{"formula": "ZrSiS", "sg": "P4/nmm", "case": "under biaxial strain of -1.2% in the (001) plane", "xc": "DFT-PBEsol", "V/N [A^3/atom]": 16.3, "experiment": "unstrained ZrSiS (P4/nmm): volume 16.86 Å³/atom (diffraction)"}
{"formula": "MnFeP", "sg": "P4/nmm", "xc": "PET-OMat-S (machine-learned potential)", "shear modulus (VRH average) [GPa]": 89.77, "polycrystalline Young's modulus (Hill) [GPa]": 226.1, "c11 [GPa]": 288.2, "c12 [GPa]": 68.60, "c13 [GPa]": 106.3, "c33 [GPa]": 270.9}
{"formula": "LaAlH6", "sg": "R-3m", "case": "+0.5% biaxial strain in the (0001) plane", "xc": "DFT-PBEsol", "V/N [A^3/atom]": 9.4}
{"formula": "Co3Cu2", "sg": "Immm", "case": "uniaxial [100] strain of +1.6%", "xc": "MEAM (force field)", "V/N [A^3/atom]": 11.6}
{"formula": "alpha-ZrSi", "sg": "Pnma", "xc": "DFT (LDA)", "V/N [A^3/atom]": 16.9, "experiment": "volume 17.41 Å³/atom (diffraction)"}
{"formula": "ZnO", "sg": "F-43m", "case": "-1.5% biaxial strain in the (111) plane", "xc": "DFT-PBE", "remark": "without LO-TO splitting", "highest optical phonon frequency at Γ [cm-1]": 375, "experiment": "unstrained ZnO (P63mc): highest zone-centre phonon 551.7 cm⁻¹ (single crystal, 10 K, inelastic neutron scattering)"}
{"formula": "HfSnGe2O8", "sg": "Cm", "case": "cell parameters taken from HfTiGe2O8", "xc": "AM05", "theoretical energy band gap [eV]": 2.55}
{"formula": "CaF2-type NiSi2", "case": "under biaxial strain of -0.75% in the (001) plane", "xc": "DFT (LDA)", "D(E) averaged from about 0.2 eV below to about 0.2 eV above E_F [states/eV per atom]": 0.298, "average v_F [10⁵ m/s]": 6.889, "strain energy per atom [meV per atom]": 0.673, "mean in-plane stress (negative in compression) [GPa]": -1.121}
{"formula": "HfMo2N3", "sg": "C2/m", "case": "under biaxial strain of +0.8% in the (010) plane", "xc": "PET-MAD-S 1.6 (machine-learned potential)", "V/N [A^3/atom]": 10.8}
{"formula": "Rb", "sg": "Im-3m", "case": "uniaxial [001] strain of +2%", "xc": "r²SCAN+D3(BJ)", "V/N [A^3/atom]": 92.2, "experiment": "unstrained Rb (Im-3m): volume 88.23 Å³/atom (77 K, diffraction)"}
{"formula": "VHf2S2Se4", "sg": "C2/m", "xc": "DFT-PBEsol", "remark": "doubtful: a missing or small moment may come from starting with too little spin, or none", "D(E) averaged from about 0.2 eV below to about 0.2 eV above E_F [states/eV per atom]": 0.582}
{"formula": "TaAs", "sg": "P63mc", "xc": "DFT-PBE", "density [g/cm^3]": 10.38, "average distance from each atom to its closest neighbor [Å]": 2.543, "unit cell dimension a [Å]": 3.332, "lattice parameter c [Å]": 8.513, "shortest distance between tantalum and a neighbouring atom [Å]": 2.543}
{"formula": "Ag", "sg": "Im-3m", "xc": "AM05", "D(E) averaged from about 0.2 eV below to about 0.2 eV above E_F [states/eV per atom]": 0.279, "average v_F [10⁵ m/s]": 13.76, "total energy with respect to the face-centered cubic phase [meV per atom]": 29.84}
{"formula": "Cu", "xc": "PET-OMAD-S (machine-learned potential)", "K_0 [GPa]": 152, "experiment": "bulk modulus 140 GPa (293 K, soft)"}
{"formula": "tetragonal Zn3P2", "xc": "DFT-PBEsol", "V/N [A^3/atom]": 17.9, "experiment": "volume 18.59 Å³/atom (diffraction)"}
{"formula": "RbScPBr", "sg": "R3m", "xc": "MACE-MPA-0 (machine-learned potential)", "K_0 [GPa]": 37}
{"formula": "SiIn", "sg": "Fm-3m", "xc": "DFT-PBEsol", "D(E) averaged from about 0.2 eV below to about 0.2 eV above E_F [states/eV per atom]": 0.473, "average v_F [10⁵ m/s]": 12.52, "energy difference ΔE with respect to the I-4m2 phase [meV per atom]": 15.28}
{"formula": "RbInBr4", "sg": "P21/c", "xc": "DFT-PBEsol", "transverse sound velocity v_t of the polycrystalline aggregate [km s⁻¹]": 1.263, "Θ_D (elastic) [K]": 129.7}
{"formula": "Ga3AlO6", "sg": "R3", "case": "under biaxial strain of +4.5% in the (0001) plane", "xc": "DFT-PBE", "unit cell dimension a [Å]": 5.226, "lattice parameter c [Å]": 13.14, "density [g/cm^3]": 5.323, "average distance from each atom to its closest neighbor [Å]": 1.981, "shortest center-to-vertex distance in the Al coordination polyhedron [Å]": 1.952, "longest Al–neighbour distance in the first coordination sphere [Å]": 2.023}
{"formula": "chalcopyrite MgSiN2", "case": "under biaxial strain of -2.4% in the (001) plane", "xc": "CHGNet 0.3.0 (machine-learned potential)", "strain energy per atom [meV per atom]": 6.004, "mean in-plane stress (negative in compression) [GPa]": -3.728}
{"formula": "Sc4InB2N7", "sg": "Cm", "xc": "SevenNet-0 (machine-learned potential)", "V/N [A^3/atom]": 12.1}
{"formula": "PtSnSe", "sg": "P213", "xc": "vdW-DF-cx", "remark": "doubtful: it includes the strain energy of another functional's geometry", "formation energy [eV per atom]": -0.53}
{"formula": "MnFeCo2Pt2Ni2", "sg": "P4/mmm", "case": "under biaxial strain of +1.2% in the (001) plane", "xc": "DFT (r2SCAN)", "total magnetic moment per atom [Bohr magnetons per atom]": 1.57}
{"formula": "tetragonal AgInS2", "xc": "HSE06@PBE", "theoretical minimum direct band gap [eV]": 1.363, "experiment": "band gap 1.9 eV (chalcopyrite, direct, at unspecified low temperature, electroreflectance)"}
{"formula": "GaSb", "sg": "R-3m", "case": "2 GPa", "xc": "DFT (r2SCAN)", "unit cell dimension a [Å]": 3.295, "lattice parameter c [Å]": 14.62, "density [g/cm^3]": 6.941, "average distance from each atom to its closest neighbor [Å]": 3.091, "shortest distance between gallium and a neighbouring atom [Å]": 3.091, "experiment": "GaSb (zincblende, F-43m) at ambient pressure: density 5.614 g/cm³"}
{"formula": "Nb2InC MAX phase", "sg": "P63/mmc", "case": "under biaxial strain of +0.75% in the (11-20) plane", "xc": "DFT-PBEsol", "V/N [A^3/atom]": 15.6}
{"formula": "WMoAl10", "sg": "P312", "case": "applied [11-20]–[1-100] shear of +4.5%", "xc": "DFT-PBE", "remark": "doubtful", "strain energy per atom [meV per atom]": 8.172}
{"formula": "CoPtGeSi", "sg": "Pm", "xc": "MACE-MPA-0 (machine-learned potential)", "K_0 [GPa]": 172}
{"formula": "SrCaHfIrO6", "sg": "I-4", "xc": "MACE-MPA-0 (machine-learned potential)", "V/N [A^3/atom]": 12.9}
{"formula": "NaZnHBr2", "sg": "Pmmm", "xc": "DFT (LDA)", "V/N [A^3/atom]": 18.7}
{"formula": "Mn2NiAuPb2", "sg": "R3m", "xc": "PET-OMat-S (machine-learned potential)", "shear modulus (VRH average) [GPa]": 19.28, "polycrystalline Young's modulus (Hill) [GPa]": 53.21, "c11 [GPa]": 97.77, "c12 [GPa]": 65.01, "c13 [GPa]": 59.75, "c33 [GPa]": 99.27}
{"formula": "spinel MnIn2O4", "case": "under biaxial strain of +0.75% in the (001) plane", "xc": "PBE+U", "theoretical minimum direct band gap [eV]": 0.939}